| Formula | Symmetry | Case | Functional | Remark | Result | expt. |
|---|---|---|---|---|---|---|
| RhCu₄Zn₅ (1 0 1) | P4/mmm, no. 123 | t_film = 8.7 Å | HSEsol | - | density of states within about 0.2 eV of the Fermi level 0.297 states/eV per atom | - |
| IrPdCuGa | F-43m | Cd substituting for Ga, 1 in 8 | OFR2 | - | density of states within about 0.4 eV of the Fermi level 0.511 states/eV per atom | - |
| TaCo₆Al | P6̄m2, no. 187 | neutral point defect V_Co (site 2 of 2), cell size N_atoms = 24 | r2SCAN+rVV10 | - | density of states within about 0.4 eV of the Fermi level 0.834 states/eV per atom; spin polarisation near the Fermi level -54.57 %; net spin moment of the cell 20.38 μB; largest spin moment on one atom 1.712 μB | - |
| Au5Zn4Al | P4/mmm | Ag substituting for Zn (next to 1 Al, 8 Au and 5 Zn), 1 in 16 | r²SCAN | - | density of states within about 0.4 eV of the Fermi level 0.220 states/eV per atom | - |
| Mg₃PtPd₂Zn₃ | P6̄2m, no. 189 | point defect Cd_Zn, 1-in-9 replacement | HSE06 | - | density of states within about 0.4 eV of the Fermi level 0.289 states/eV per atom | - |
| aluminum orthoarsenate | Cmmm, no. 65 | - | PBEsol | - | volume 9 Å³/atom | AlAsO4 (P3121): volume = 13.63 Å³/atom (293 K, diffraction) |
| Ti₄MoC₅ | R3̄m, no. 166 | point defect Zr_Ti (site 1 of 2), dopant: Zr, 25% | r²SCAN | - | density of states within about 0.4 eV of the Fermi level 0.254 states/eV per atom | - |
| Sr₃Ta₄O₁₂ | Im3̄, no. 204 | neutral point defect Nᵢ, 38-atom supercell, referenced to the pure elements | LDA | doubtful: it includes the strain energy of another functional's geometry | formation energy 1.3 eV | - |